DFT results

compound & space group & case & observed & theory & result \\
\hline
hexagonal CoAg & P63/mmc & - & - & PBEsol & mass per unit volume 10.06 g cm⁻³; avg. NN distance r_NN 2.670 Å; a-axis lattice constant 2.670 Å; length of lattice vector c 8.918 Å; average nearest-neighbor distance at the 12-coordinate Ag site 2.690 Å \\
rock-salt LaP & Fm-3m & (001)-plane biaxial strain: +1.5% & unstrained LaP (cubic, Fm-3m): density 5.18 g/cm³ & PBEsol & mass per unit volume 5.142 g cm⁻³; avg. NN distance r_NN 2.977 Å; shortest La–X distance (X in the first shell) 2.977 Å; maximum first-shell bond length around lanthanum 3.035 Å; out-of-plane strain ε_⊥ for the (001) orientation -0.439 % \\
zinc-blende CuCl & F-43m & +1% uniaxial strain along [001] & unstrained CuCl (sphalerite, F-43m): density 4.139 g/cm³ (298 K, X-ray density) & PBEsol & mass per unit volume 4.425 g cm⁻³; avg. NN distance r_NN 2.294 Å; shortest Cl–X distance (X in the first shell) 2.294 Å; maximum first-shell bond length around chlorine 2.294 Å; avg. transverse strain ε_T -0.458 % \\
face-centered cubic Pt & - & - & density 21.45 g/cm³ (native platinum), a = 3.92 Å (fcc) & PBE & mass per unit volume 20.81 g cm⁻³; avg. NN distance r_NN 2.803 Å; a-axis lattice constant 3.964 Å; average nearest-neighbor distance at the 12-coordinate Pt site 2.803 Å \\